{"formula": "AlSb₁₆Si₇Zn₈", "sg": "I-4", "xc": "HSEsol", "calculated Eg [eV]": 0.00}
{"formula": "intermetallic YMnIr", "sg": "P1", "xc": "r²SCAN", "calculated Eg [eV]": 0.00}
{"formula": "Ga₄GeSb₂Se", "sg": "I-4", "xc": "HSE06", "calculated Eg [eV]": 0.82}
{"formula": "Al₂GeN₄Zn", "sg": "Pmn2₁", "xc": "HSE06", "calculated Eg [eV]": 4.46}
{"formula": "copper mercury fluoride (CuHgF₄)", "sg": "I4/mcm", "xc": "HSE06", "calculated Eg [eV]": 3.78}
{"formula": "Bi7Al8Mo(BO3)16", "sg": "C2", "xc": "HSE06", "calculated Eg [eV]": 3.74}
{"formula": "CaLa2S2F4", "sg": "I4/mmm", "xc": "r²SCAN", "calculated Eg [eV]": 2.16}
{"formula": "potassium tin arsenide (KSn₃As₃)", "sg": "Pnma", "xc": "HSE06", "calculated Eg [eV]": 1.32}
{"formula": "CaO₆Si₂Zn clinopyroxene", "xc": "DD-r2SCANH with spin-orbit coupling", "calculated Eg [eV]": 8.09}
{"formula": "La2Si3O9", "sg": "P63/m", "xc": "DD-r2SCANH with spin-orbit coupling", "calculated Eg [eV]": 7.87}
{"formula": "copper mercury gallium selenide (CuHg₂GaSe₄)", "sg": "I-42m", "xc": "HSE06", "calculated Eg [eV]": 0.51}
{"formula": "rock-salt OYb", "xc": "r²SCAN", "calculated Eg [eV]": 0.00, "expt.": "OYb (Fm-3m): band gap 0.25 eV (film, optical absorption)"}